First-principles data

Experimentally, BaZnSn (P63/mmc) has a volume of 31.37 Å³/atom (diffraction).
Q: What does HSE06 give for BaZnSn [Cmcm]?
A: The cell volume per atom is 32.0 Å³ per atom.

Q: What does r2SCAN0+SOC give for Sr2AgAuAsPO8 [Amm2]?
A: The cell volume per atom is 14.5 Å³ per atom.

Q: What does r²SCAN give for trigonal NbW3TiC5 [P3m1]?
A: The cell volume per atom is 10.7 Å³ per atom.

Q: What does r2SCAN+rVV10 give for tetragonal CuRh4Ti5 [P4/mmm]?
A: The cell volume per atom is 14.5 Å³ per atom.

In the lab, SrSi (Cmcm) shows a volume of 27.64 Å³/atom (diffraction).
Q: What does optB88-vdW give for CrB-type SrSi [Cmcm]?
A: The cell volume per atom is 27.7 Å³ per atom.

Task: estimate the GGA-PBEsol result for monoclinic Fe4CoNi [P2/m].
Answer: cell volume per atom 11.1 Å³ per atom

Q: What does LDA give for ZnCdSb4 [Pc]?
A: The cell volume per atom is 31.9 Å³ per atom.

Task: estimate the MACE-MPA-0 (machine-learned potential) result for orthorhombic Cr2MoSi [Ama2].
Answer: cell volume per atom 12.6 Å³ per atom

Task: estimate the r2SCAN-L result for cubic ZrCoAs [F-43m].
Answer: cell volume per atom 16.5 Å³ per atom

Q: What does GGA-PBEsol give for tetragonal Ge13C [I-4m2] (under biaxial strain of +2% in the (001) plane)?
A: The cell volume per atom is 21.5 Å³ per atom.

Task: estimate the r²SCAN result for trigonal MgZn2SSe2 [P3m1].
Answer: cell volume per atom 18.5 Å³ per atom

Q: What does SG4 give for SrPdCuGe2 [I-4m2]?
A: The cell volume per atom is 18.8 Å³ per atom.

Experiment gives unstrained Cu2O (Pn-3m) a volume of 12.96 Å³/atom (diffraction).
Q: What does N12 give for cuprite cuprous oxide (+0.75% uniaxial deformation along [111])?
A: The cell volume per atom is 12.8 Å³ per atom.

Q: What does LDA give for tetragonal PdAuZn [I4mm]?
A: The cell volume per atom is 14.4 Å³ per atom.

Task: estimate the r²SCAN result for CaAgIn5 [P4/mmm].
Answer: cell volume per atom 25.1 Å³ per atom

Q: What does SOGGA give for monoclinic Na2Hf2O5 [C2/m] (+1.5% uniaxial deformation along [100])?
A: The cell volume per atom is 16.5 Å³ per atom.